Task: estimate the DFT-r2SCAN result for zinc-blende cadmium sulfide.
Answer: mean atomic volume 26 A^3/atom
In the lab, CdS (F-43m) shows a volume of 24.81 Å³/atom (diffraction).